Simulation summary

Q: What does r²SCAN+SOC give for RhPt2Cu4Ni in I4/mmm, #139 (-1.5% biaxial strain in the (001) plane)?
A: The theoretical band gap is 0.00 eV.

Q: What does EAM (force field) give for Co4Cu3 in I4/mmm, #139?
A: The lowest zone-center optical phonon frequency (negative if imaginary) is 77.63 cm^-1.

Q: What does HSE06 hybrid DFT give for RbLiWO4 in P31c, #159?
A: The density ρ is 4.301 g/cm^3, the avg. NN distance r_NN is 1.964 Å, the lattice constant a is 5.608 Å, the c lattice constant is 9.647 Å and the mean W-site bond distance (CN = 4) is 1.779 Å.

Q: What does DFT (PBEsol) give for V2Al in Cmcm, #63?
A: The cell volume per atom is 13.6 Å3/atom.

Q: What does DFT (PBEsol) give for KRhSe2 in R-3m, #166 (+2% uniaxial strain along [0001], other dimensions held)?
A: The theoretical band gap is 0.67 eV.

Q: What does DFT (PBEsol) give for YbFeIn5 in P4/mmm, #123 (remark: not the ground state; 4f moments left out)?
A: The net magnetic moment μ is 0.21 μB/atom.

Task: estimate the r2SCAN meta-GGA result for orthorhombic antiperovskite Sr3SiO (-1.2% biaxial strain in the (001) plane).
Answer: theoretical band gap 0.54 eV
When unstrained Sr3SiO (Pnma) is measured, the band gap is 0.84 eV (powder, diffuse reflectance).

Task: estimate the r2SCAN meta-GGA result for La2NiAlO6 in R-3, #148 (spins alternating (0001) planes).
Answer: cell volume per atom 11.1 Å3/atom

Task: estimate the HSE06 hybrid DFT result for α-NbO2 in I41/a (+1.2% shear strain between [001] and [110]).
Answer: theoretical minimum direct energy gap 1.602 eV, E(ε) − E(0) 0.505 meV atom⁻¹ and shear stress component 1.127 GPa

Task: estimate the r2SCAN meta-GGA result for BaSrAl4S8 in C222 (+2% biaxial strain in the (100) plane, other dimensions held).
Answer: theoretical minimum direct energy gap 4.262 eV

Task: estimate the DFT (PBEsol) result for LiAuH2S2 in Pm, #6 (at 12 GPa).
Answer: electron effective mass m* 0.35 m_0

Q: What does r2SCAN meta-GGA give for Ta2Nb2Ru5Co in P-1, #2?
A: The density ρ is 12.29 g/cm^3, the avg. NN distance r_NN is 2.606 Å, the lattice constant a is 6.811 Å, the unit-cell edge length b is 6.812 Å and the c lattice constant is 7.414 Å.

Task: estimate the r2SCAN meta-GGA result for Pt4CoCuAl6 in I4/mmm, #139 (+0.5% biaxial strain in the (001) plane).
Answer: lattice constant a 4.332 Å, c lattice constant 17.51 Å, density ρ 10.77 g/cm^3, avg. NN distance r_NN 2.576 Å, distance from aluminum to the closest atom in its first coordination shell 2.553 Å and first-shell Al bond distance (max.) 3.063 Å

Task: estimate the HSE06 hybrid DFT result for Ga2AlAsSe3 in Cm, #8.
Answer: lattice constant a 13.11 Å, unit-cell edge length b 3.893 Å, c lattice constant 6.854 Å, density ρ 4.594 g/cm^3, avg. NN distance r_NN 2.389 Å and β angle of the conventional unit cell 98.85 degrees

Task: estimate the DFT (PBEsol) result for Y2ScNi9 in R-3m, #166.
Answer: net magnetic moment μ 0.04 μB/atom

Q: What does PET-MAD-S 1.6 (machine-learned potential) give for GaAl2B2Sb5 in R3m, #160 (remark: without LO-TO splitting)?
A: The maximum zone-center phonon frequency (no LO-TO splitting) is 585 cm^-1.